First-principles data

According to PBE, indium molybdate (R3) has a magnetic moment per atom of 0.00 μ_B/atom. According to PBE, CeTa2O6 (Pmma) has a magnetic moment per atom of 0.00 μ_B/atom. At the r2SCAN level, Hf$_{6}$SnBAs (P$\bar{6}$) shows a magnetic moment per atom of 0.00 μ_B/atom. At the HSEsol level, Cd4Br3Cl5 (P-3m1) shows a magnetic moment per atom of 0.00 μ_B/atom. According to r2SCAN+U, Co$_{3}$FeO$_{4}$ (I222) has a magnetic moment per atom of 0.00 μ_B/atom. At the r2SCAN level, BaIr$_{2}$Al$_{2}$ (I4/mmm) shows a magnetic moment per atom of 0.00 μ_B/atom. At the PBE level, manganese selenide (P$\bar{6}$m2) shows a magnetic moment per atom of 0.00 μ_B/atom. At the r2SCAN+rVV10 level, AgAlP$_{2}$Se$_{6}$ (P$\bar{3}$1c) shows a magnetic moment per atom of 0.00 μ_B/atom. At the r2SCAN level, LiCa4Ge2Si (I4/mcm) shows a magnetic moment per atom of 0.00 μ_B/atom. According to r2SCAN, GaTcTi$_{2}$ (F-43m, No. 216) has a magnetic moment per atom of 0.00 μ_B/atom. At the LAK level, ordered Sr$_{0.5}$Ca$_{2.5}$P$_{2}$ (P2/m) shows a magnetic moment per atom of 0.00 μ_B/atom. According to r2SCAN, Li$_{2}$MnOsO$_{6}$ (R3) (remark: the magnetic order is undecided) has a magnetic moment per atom of 0.00 μ_B/atom. According to r2SCAN+rVV10, Mn2FeSbO6 (R3) has a magnetic moment per atom of 0.50 μ_B/atom. In experiments on Mn2FeSbO6 (ilmenite-type, Fe/Sb disordered, R-3), the saturation moment per atom is 0.435 μB (ceramic, 10 K, SQUID magnetometry). According to r2SCAN+U+rVV10, K$_{3}$Cu$_{2}$V$_{3}$F$_{22}$ (P$\bar{1}$) has a magnetic moment per atom of 0.00 μ_B/atom. According to PBE, Cs2TeO3 (P-3m1) has a magnetic moment per atom of 0.00 μ_B/atom. According to PBEsol, NaPd$_{2}$O$_{4}$ (Pm) has a magnetic moment per atom of 0.00 μ_B/atom. According to r2SCAN, SmOs$_{2}$Si$_{2}$ (I4/mmm) (remark: 4f moments left out) has a magnetic moment per atom of 0.00 μ_B/atom. At the PBE level, Si(TeO3)2 (P21/c) shows a magnetic moment per atom of 0.00 μ_B/atom. At the r2SCAN+rVV10 level, CuMgScS$_{3}$ (R3m) shows a magnetic moment per atom of 0.00 μ_B/atom. At the r2SCAN level, Cs3AuO (Pm-3m) shows a magnetic moment per atom of 0.00 μ_B/atom. At the r2SCAN level, LuHf$_{4}$N$_{5}$ (R$\bar{3}$m) shows a magnetic moment per atom of 0.00 μ_B/atom. According to r2SCAN, LaLu$_{2}$Pt$_{2}$ (P3m1) has a magnetic moment per atom of 0.00 μ_B/atom. At the r2SCAN level, KBa$_{2}$NbO$_{5}$ (C2) shows a magnetic moment per atom of 0.00 μ_B/atom. According to HSE06, lithium barium phosphate (P6$_{3}$) has a magnetic moment per atom of 0.00 μ_B/atom.